r2SCAN run on Sc2Si3 (Fdd2) finished: density ρ = 3.51 g/cm^3, decomposition energy (negative if stable) = 89 meV/atom, E_coh = 5.01 eV atom⁻¹, density of states at the Fermi energy = 0.33 per eV per atom
r2SCAN run on Co2MnSc (Fm-3m) finished: density ρ = 6.83 g/cm^3, decomposition energy (negative if stable) = 75 meV/atom, E_coh = 4.37 eV atom⁻¹, density of states at the Fermi energy = 0.59 per eV per atom
r2SCAN+U run on NiMoO4 (Cmcm) finished: density ρ = 4.77 g/cm^3, decomposition energy (negative if stable) = 11 meV/atom
r2SCAN run on Bi6SeO12 (R-3) finished: shear modulus μ = 18 GPa, modulus of elasticity = 49 GPa
HSE06 run on GaCsSb4 (Pnma) finished: calculated minimum direct band gap = 0.89 eV
r2SCAN run on CuAl2-type NiZr2, no spin finished: density ρ = 7.30 g/cm^3, E_coh = 5.63 eV atom⁻¹, density of states at the Fermi energy = 0.952 per eV per atom; vs measured: NiZr2 (I4/mcm): density 7.234 g/cm³ (single crystal, 293 K)
r2SCAN run on NbZr6N8 (Fm-3m) finished: density ρ = 6.69 g/cm^3, decomposition energy (negative if stable) = 26 meV/atom, E_coh = 7.03 eV atom⁻¹, density of states at the Fermi energy = 0.26 per eV per atom
r2SCAN run on Se6S2 (P2_1/c) finished: heat of formation = 0.01 eV atom⁻¹
r2SCAN+U run on (100) garnet-type Mo2Lu3Li3O12 surface finished: E_surf = 1.13 J m⁻²
r2SCAN run on (10-15) Ti2ScB4C surface (P6_3/mmc) finished: E_vac − EF = 4.22 eV
r2SCAN+rVV10 run on CoTcSc2 (Fm-3m) finished: net magnetic moment μ = 0.00 μB per atom
r2SCAN run on Ba6Pb10Zr5O16S10 (I4/mmm) finished: net magnetic moment μ = 0.00 μB per atom
r2SCAN run on (221) molybdenum hemicarbide surface (Pn-3m) (remark: perhaps lowered by a distortion) finished: E_surf = 0.01 J m⁻²
r2SCAN run on IrY2O6 (P2_1/c) finished: mean free path above which phonons carry half of the heat at 300 K (Boltzmann transport, r²SCAN) = 33.7 nm, four-phonon scattering fraction for heat-carrying modes at 300 K from the Boltzmann transport equation with r2SCAN = 6.9 %, κL/κL,bulk for a grain size of 50 nm (r2SCAN, 300 K) = 60 %
HSE06+D3 run on GeOF2 (Pna2_1) (remark: relaxed again to a b axis 7% shorter than its try's) finished: highest Γ-point phonon frequency without LO–TO splitting (HSE06) = 991 1/cm, HSE06 intensity of the strongest IR band as a share of the total IR intensity = 34 %, IR intensity of the strongest mode (HSE06) = 404 km/mol per formula unit, summed intensity of all IR-active modes per unit volume with the HSE06 hybrid functional = 19.39 km/mol per Å³, wavenumber of the most intense infrared band calculated with HSE06 = 918 1/cm
r2SCAN run on Sc3NaS4 (R-3m) finished: heat of formation = -2.07 eV atom⁻¹
Boltzmann equation in PET-MAD, on a structure that the potential relaxed and DFT didn't run on Pt2ScLuSb2 (I-42d), temperature: 300, grain: 50 finished: wave-like tunneling fraction of κL at 300 K from the Boltzmann transport equation with a machine learning potential = 3.89 %, 4-phonon scattering normalised by total scattering for heat-transporting modes at 300 K (phonon Boltzmann equation, MLFF) = 4.8 %, phonon mean free path at 50% cumulative lattice thermal conductivity at 300 K (BTE, machine-learning potential) = 83.4 nm, lattice thermal conductivity along the a axis at 300 K from the Boltzmann transport equation with a machine learning interatomic potential = 6.92 W/m-K, κL along b at 300 K (BTE, MLIP) = 6.92 W/m-K, lattice contribution to the c-axis thermal conductivity at 300 K from Boltzmann transport theory with a machine learning potential (MLP) = 6.83 W/m-K
r2SCAN run on Nb2Be2O7 (P-1) finished: bulk modulus K = 170 GPa
HSE06 run on zeta-vanadia finished: calculated minimum direct band gap = 3.21 eV; vs measured: V2O5 (Pmmn): smallest direct gap 2.3 eV (powder, diffuse reflectance)
PBEsol run on Sc4CON2 (P-3m1) finished: shear modulus μ = 134 GPa, modulus of elasticity = 324 GPa
r2SCAN run on Cr4C3N (P-6m2) finished: shear modulus μ = 285 GPa, modulus of elasticity = 681 GPa
the Bethe-Salpeter equation for an X-ray absorption spectrum (on r2SCAN's bands) run on Ag2NOF7 (P1) finished: Bethe–Salpeter O 1s photoabsorption cross section at the lowest-energy peak = 8.83 Mb
r2SCAN run on Cu4KSe3 (P4/mmm) finished: density ρ = 5.67 g/cm^3, decomposition energy (negative if stable) = 13 meV/atom, E_coh = 3.45 eV atom⁻¹, density of states at the Fermi energy = 0.37 per eV per atom
r2SCAN+rVV10 run on Al2HgAg2 (I4/mmm) finished: plasma frequency along the a axis = 8.87 eV, ωp (E ∥ b) = 8.87 eV, ħω_p,c = 6.13 eV, max. eigenvalue of the ωp tensor = 8.87 eV